Calculated properties

Compound	Space group	System	Theory	Remark	Result	measured
orthorhombic Cu₃Te₂	Cmcm	-	BEEF-vdW	-	D(E) averaged from about 0.2 eV below to about 0.2 eV above EF 0.518 states/eV per atom	-
NaCl-type neptunium nitride	-	-	PBEsol+SOC	-	D(E) averaged from about 0.2 eV below to about 0.2 eV above EF 1.909 states/eV per atom; largest local magnetic moment (spin contribution) 2.223 μB; maximum absolute site-resolved orbital moment m_orb 2.319 μB	ordered moment 1.4 μB (polycrystal, for Np)
cubic V₃Ag	Pm3̄m	-	PBEsol+SOC	-	D(E) averaged from about 0.2 eV below to about 0.2 eV above EF 1.685 states/eV per atom; ⟨vF⟩ 2.338 10⁵ m/s	-
hexagonal Pd₃Sn	P6₃/mmc	constrained to the Ni₃Sn lattice	DFT-PBEsol	-	D(E) averaged from about 0.2 eV below to about 0.2 eV above EF 0.260 states/eV per atom	-
tetragonal V₃Pt₅	P4/mmm	-	DFT-r2SCAN	-	D(E) averaged from about 0.2 eV below to about 0.2 eV above EF 0.733 states/eV per atom; shear modulus (VRH average) 117.0 GPa; Young's modulus (Voigt–Reuss–Hill average) 304.7 GPa; elastic stiffness c11 503.1 GPa; elastic stiffness c12 102.3 GPa; elastic stiffness c13 172.6 GPa	-
cubic Ti₃GaC	Pm3̄m	(001) plane strained biaxially by +3%	DFT (LDA)	-	D(E) averaged from about 0.2 eV below to about 0.2 eV above EF 0.733 states/eV per atom	-
tetragonal Ag₄Cu₃Al	I4/mmm	constrained to the Pt₄Cu₃Al lattice	DFT (LDA)	-	D(E) averaged from about 0.2 eV below to about 0.2 eV above EF 0.303 states/eV per atom	-
tetragonal HfPdCu	I4mm	(110) plane strained biaxially by -1%	DFT-r2SCAN	-	D(E) averaged from about 0.2 eV below to about 0.2 eV above EF 0.355 states/eV per atom; ⟨vF⟩ 5.387 10⁵ m/s; elastic strain energy 3.731 meV atom⁻¹; average in-plane stress (tensile positive) -3.834 GPa	-
orthorhombic WAs₂ (tungsten diarsenide)	Cmc2₁	[001] axis strained uniaxially by -0.5%	DFT-PBEsol	-	D(E) averaged from about 0.2 eV below to about 0.2 eV above EF 0.212 states/eV per atom; elastic strain energy 0.266 meV atom⁻¹; applied uniaxial stress (σ > 0 for tension) -1.015 GPa	-
TiWCo6	Fm-3m	-	DFT-PBEsol	-	D(E) averaged from about 0.2 eV below to about 0.2 eV above EF 0.985 states/eV per atom; shear modulus (VRH average) 157.8 GPa; Young's modulus (Voigt–Reuss–Hill average) 397.8 GPa; elastic stiffness c11 424.0 GPa; elastic stiffness c12 203.7 GPa; elastic stiffness c44 200.7 GPa	-
rhombohedral CuGeAsSe	R3m	-	DFT-r2SCAN	-	D(E) averaged from about 0.2 eV below to about 0.2 eV above EF 0.133 states/eV per atom	-
Bi2Se3	R-3m	at 2 GPa	WC	-	D(E) averaged from about 0.2 eV below to about 0.2 eV above EF 0.239 states/eV per atom	-
hexagonal URhAl	P6̄2m	-	PBEsol+SOC	-	D(E) averaged from about 0.2 eV below to about 0.2 eV above EF 1.677 states/eV per atom; largest local magnetic moment (spin contribution) 1.361 μB; maximum absolute site-resolved orbital moment m_orb 1.496 μB	ordered moment 0.94 μB (ZrNiAl type, for U, polarized neutron diffraction)
CsCl-type NiHf	-	-	DFT (LDA)	-	D(E) averaged from about 0.2 eV below to about 0.2 eV above EF 0.892 states/eV per atom; ⟨vF⟩ 4.887 10⁵ m/s	-
CuAgIrBr6	R3	+1.2% biaxial strain in the (0001) plane	DFT (LDA)	-	D(E) averaged from about 0.2 eV below to about 0.2 eV above EF 1.033 states/eV per atom	-
Gd4BiSbS4	P4/mmm	-	optB86b-vdW+U	-	D(E) averaged from about 0.2 eV below to about 0.2 eV above EF 0.538 states/eV per atom; spin polarization near the Fermi level -6.51 %; largest local magnetic moment (spin contribution) 6.876 μB	-
cubic WRhCoCu	F4̄3m	-	SCAN	-	D(E) averaged from about 0.2 eV below to about 0.2 eV above EF 0.560 states/eV per atom; ⟨vF⟩ 2.643 10⁵ m/s; spin polarization near the Fermi level 70.97 %; largest local magnetic moment (spin contribution) 1.413 μB	-
orthorhombic Ta₄Co₃Ni	Amm2	-	DFT-HSE06	-	D(E) averaged from about 0.2 eV below to about 0.2 eV above EF 0.563 states/eV per atom	-
BaAuZn2Ge	I4mm	-	DFT-PBEsol	-	D(E) averaged from about 0.2 eV below to about 0.2 eV above EF 0.357 states/eV per atom; shear modulus (VRH average) 31.63 GPa; Young's modulus (Voigt–Reuss–Hill average) 82.29 GPa; elastic stiffness c11 117.7 GPa; elastic stiffness c12 29.05 GPa; elastic stiffness c13 56.21 GPa	-
CoNi5	P4/mmm	+1% biaxial strain in the (001) plane	DFT-r2SCAN	-	D(E) averaged from about 0.2 eV below to about 0.2 eV above EF 1.103 states/eV per atom; spin polarization near the Fermi level -76.55 %; largest local magnetic moment (spin contribution) 1.950 μB; elastic strain energy 1.773 meV atom⁻¹; average in-plane stress (tensile positive) 2.831 GPa	-
WP2	Cmc21	+1.2% shear strain between [100] and [001]	vdW-DF-cx	-	D(E) averaged from about 0.2 eV below to about 0.2 eV above EF 0.177 states/eV per atom	-
hexagonal LuAuSi	P6̄m2	[0001] axis strained uniaxially by +1.5%	DFT-r2SCAN	-	D(E) averaged from about 0.2 eV below to about 0.2 eV above EF 0.271 states/eV per atom	-
hexagonal YAgSn	P6₃mc	-	WC	-	D(E) averaged from about 0.2 eV below to about 0.2 eV above EF 0.173 states/eV per atom	-
tetragonal BaLuCuCoO₅	P4mm	-	rSCAN	-	D(E) averaged from about 0.2 eV below to about 0.2 eV above EF 0.267 states/eV per atom; spin polarization near the Fermi level -43.76 %; largest local magnetic moment (spin contribution) 2.893 μB	-
tetragonal Ti₂AuAl	I4/mmm	-	DFT-r2SCAN	-	D(E) averaged from about 0.2 eV below to about 0.2 eV above EF 1.205 states/eV per atom; ⟨vF⟩ 3.177 10⁵ m/s	-
W5TaNi2	P-4m2	-	r²SCAN+rVV10	-	D(E) averaged from about 0.2 eV below to about 0.2 eV above EF 1.113 states/eV per atom	-
Ca2N	R-3m	-	rev-vdW-DF2	-	D(E) averaged from about 0.2 eV below to about 0.2 eV above EF 0.306 states/eV per atom; ⟨vF⟩ 4.559 10⁵ m/s	-
tetragonal molybdenum digermanide	-	-	vdW-DF-cx	-	D(E) averaged from about 0.2 eV below to about 0.2 eV above EF 0.247 states/eV per atom; ⟨vF⟩ 3.880 10⁵ m/s	-
hematite (iron(III) oxide)	-	-	vdW-DF-cx	-	D(E) averaged from about 0.2 eV below to about 0.2 eV above EF 1.268 states/eV per atom; spin polarization near the Fermi level -18.81 %; largest local magnetic moment (spin contribution) 3.287 μB	ordered moment 4.9 μB (α, for Fe, 4.2 K)
tetragonal MnPdN₂	I4̄2d	-	rSCAN	-	D(E) averaged from about 0.2 eV below to about 0.2 eV above EF 0.779 states/eV per atom	-
TiPtGe2	Pmc21	+3% uniaxial strain along [010]	DFT-r2SCAN	-	D(E) averaged from about 0.2 eV below to about 0.2 eV above EF 0.625 states/eV per atom	-
tetragonal Sc₂MnCdC	P4/mmm	constrained to the Sc₂MnAuC lattice	SOGGA	doubtful	D(E) averaged from about 0.2 eV below to about 0.2 eV above EF 0.664 states/eV per atom	-